DFT results

Pb2C in I-4m2; MACE-MPA-0 (machine-learned potential) (remark: doubtful: the cell is unstable against strain in DFT); bulk modulus: 36 GPa
tantalum(II) oxide in R-3m; SCAN+rVV10; volume: 11 Å³/atom; vs experiment: TaO (Fm-3m): volume 10.81 Å³/atom (diffraction)
TiTaCo2Si2 in Amm2, ε_biax = -1.2% in the (010) plane; DFT (PBEsol) (remark: without LO-TO splitting); top optical phonon: 431 cm-1
schiavinatoite (BNbO4); HSE06+BSE; binding energy of the lowest direct exciton: 0.406 eV; energy of the lowest bright exciton: 3.860 eV; refractive index at 589 nm with excitons: 2.451